Computed values

ScTaO₄ [P4̄m2, tetragonal] | RPBE | calculated band gap 2.63 eV
La₂S₂Te [P3̄m1, trigonal] | HSEsol | calculated band gap 2.64 eV
Mg₄ZrGeO₈ [C2/m, monoclinic] | DFT (PBE) | volume 11.7 Å³ per atom
W₃MoSe₈ [Pmm2, orthorhombic] | PET-OMAD-S+D3(BJ) (machine-learned potential) | volume 18.8 Å³ per atom
Fe₃CoNi₂ [C2/m, monoclinic] | SevenNet-0 (machine-learned potential) | formation energy -0.05 eV per atom
MoCo [P4/mmm, tetragonal] | PET-OMAD-S (machine-learned potential) (remark: without LO-TO splitting) | highest zone-center phonon 240 cm⁻¹
GaAl₂Sb₃ [P3m1, trigonal] | HSE06@PBE | calculated band gap 1.13 eV
Cd3S2Se [P3m1], -1% biaxial strain in the (0001) plane | DFT (PBE) | volume 27.0 Å³ per atom
Li₈HfO₆ [R3̄, rhombohedral], +2% equibiaxial strain in (0001) | DFT (PBEsol) | volume 9.2 Å³ per atom
WS₂ [P6₃/mmc, hexagonal], -3% equibiaxial strain in (0001) | PET-OMat-S+D3(BJ) (machine-learned potential) | volume 16.8 Å³ per atom; vs observed: unstrained WS2 (P63/mmc): volume 17.68 Å³/atom (diffraction)
CuGaO₂ [Cmc2₁, orthorhombic] | rev-vdW-DF2 | volume 11.7 Å³ per atom; vs observed: CuGaO2 (R-3m): volume 11.32 Å³/atom (diffraction)
MgCdPb₂O₄ [I4mm, tetragonal] | r²SCAN+rVV10+SOC | electron effective mass 0.38 electron masses
CsO [Immm, orthorhombic], uniaxial strain ∥ [001]: +3% | DFT (PBE) | volume 29.1 Å³ per atom; vs observed: unstrained CsO (Immm): volume 26.11 Å³/atom (diffraction)
SnSe₂, 2D form | PBE0@PBE | ionization energy 6.80 eV
tetragonal SrC₂, uniaxial strain ∥ [110]: -1.5% | PBEsol+D4 | calculated band gap 1.31 eV
Pd4GeSi3 [R3] | PET-OMat-S (machine-learned potential) | elastic constant C11 179.6 GPa | elastic constant C12 112.8 GPa | elastic constant C13 113.5 GPa | elastic constant C33 147.5 GPa | elastic constant C44 -0.01 GPa